First-principles data

1. BiBO3 (P21/c): MACE-MPA-0+D3(BJ) (machine-learned potential) volume 13.1 Å³/atom; vs measured: volume 13.07 Å³/atom (diffraction)
2. As2BaO8Pt (P-3), point defect Mo_As, 1 out of 6: GGA-PBEsol net spin moment of the cell 1 μB, largest spin moment on one atom 0.232 μB
3. HgMgP4Si2 (I-4), point defect In_Mg, 1 out of 8: AM05 (remark: doubtful: it includes the strain energy of another functional's geometry) substitution energy 1.58 eV
4. AlFeRu2 (R-3m), point defect Ir_Ru, 1 out of 16: PBEsol+DMFT largest lasting moment of a d shell in the paramagnet 2.564 μB, largest instantaneous moment of a d shell 2.807 μB
5. Cd4MgTe6Zn (P3m1), point defect Ag_Cd (site 3 of 4), 1 out of 12: r2SCANh (remark: doubtful) computed widest gap near the Fermi level 1.472 eV, net spin moment of the cell 0.000 μB, largest spin moment on one atom 0.000 μB
6. AuCsTe (Pmma), point defect Cs_Au[0], 24-atom simulation cell: GW (G0W0 from r2SCAN) computed widest gap near the Fermi level 2.447 eV, computed gap between filled and empty levels 2.447 eV
7. AlCuGa4 (I4/mcm), point defect In_Al, 1 out of 4: r²SCAN density of states within about 0.4 eV of the Fermi level 0.295 states/eV per atom
8. Al3GaN2Sb2 (Cmm2), point defect Se_Sb, 1 out of 8: r2SCAN+SOC density of states within about 0.4 eV of the Fermi level 0.203 states/eV per atom
9. orthorhombic palladium monosilicide: r2SCAN+SOC density of states within about 0.2 eV of the Fermi level 0.231 states/eV per atom
10. Ge2Si3 (C2/c): N12-SX computed band gap 1.23 eV
11. CaGa2SiN4 (I-42m), (100) surface, 12.3 Å film: r²SCAN computed smallest direct gap 0.733 eV
12. MgBeSe2 (P3m1), (11-20) surface, 9.7 Å film: r²SCAN ionization energy 6.06 eV
13. AsCuMg (P3m1): GGA-PBEsol computed band gap 0.00 eV
14. LaCoO3 (lanthanum cobaltite) (Pnma), (001)-oriented surface, 5.4 Å thick film: HISS (remark: doubtful: this k-mesh is coarse for a metal) ionization energy 7.23 eV
15. TbZn3 (Pnma): GGA-PBEsol density of states within about 0.4 eV of the Fermi level 1.947 states/eV per atom, spin polarisation near the Fermi level -76.30 %, largest spin moment on one atom 5.937 μB
16. MgNi4P2 (R-3m), (10-11)-oriented surface, 9.7 Å thick film: r²SCAN surface energy 1.56 J/m2
17. Sr4Cu4Bi3Sb (Imm2): r²SCAN mean distance from Sb to its 3 nearest neighbours 2.611 Å
18. AlSn4 (Ccce), (001) surface, 9.9 Å film: LDA (remark: doubtful: it includes the strain energy of another functional's geometry) surface energy 0.58 J/m2
19. MnTa2W (P4/mmm): r²SCAN density of states within about 0.2 eV of the Fermi level 0.537 states/eV per atom, mean Fermi velocity 5.167 10⁵ m/s, shear modulus (Hill average) 91.87 GPa, Young's modulus (Hill average) 245.8 GPa, elastic constant C11 399.9 GPa, elastic constant C12 192.6 GPa
20. C5Si2Ti2W (R3m), point defect Ge_C (site 3 of 5), 1 out of 20: r2SCAN+SOC (remark: doubtful: it includes the strain energy of another functional's geometry) substitution energy 3.67 eV
21. FeMnSi2 (P21), (100)-oriented surface, 8.9 Å thick film: GGA-PBEsol net moment 0.52 μB/atom
22. AsAuS4 (P-1): TM (remark: doubtful: it includes the strain energy of another functional's geometry) energy of formation -0.01 eV/atom
23. Cl5Cs3Mn (I4/mcm), point defect V_Cs[0] (10-fold site), 36-atom simulation cell: GGA-PBEsol net spin moment of the cell 19 μB, largest spin moment on one atom 4.134 μB
24. VGa4 (Im-3m): BEEF-vdW computed band gap 0.00 eV
25. AsClSe (C2/m): DD-r2SCANH computed widest gap near the Fermi level 1.701 eV, computed gap between filled and empty levels 1.701 eV
26. RuNi3Al4 (P4/mmm), (110) surface, 4.2 Å film: GGA-PBEsol density of states within about 0.2 eV of the Fermi level 0.709 states/eV per atom
27. Li2CN2 (lithium cyanamide) (I4/mmm), (100)-oriented surface, 3.7 Å thick film: LAK electron affinity 1.31 eV
28. HgMgSe4Zn2 (I-42m): r²SCAN lattice constant a 5.822 Å, lattice constant c 11.88 Å
29. Ti3Ir2Sn3 (P-62m): r²SCAN density of states within about 0.4 eV of the Fermi level 0.689 states/eV per atom
30. Al3Co6Ni2Pt (C2/m), point defect V_Ni[0], 24-atom simulation cell: GGA-PBEsol mean outward shift of the defect site's first shell of neighbours -0.008 Å, largest shift of a host atom 0.111 Å
31. A15 AuV3 (Pm-3n), point defect La_V, 1 out of 24: SevenNet-l3i5 (machine-learned potential) substitution energy 2.07 eV
32. Al2NiTi (P4/mmm), (110)-oriented surface, 4.0 Å thick film: GGA-PBEsol density of states within about 0.2 eV of the Fermi level 0.536 states/eV per atom, spin polarisation near the Fermi level -11.08 %, largest spin moment on one atom 0.650 μB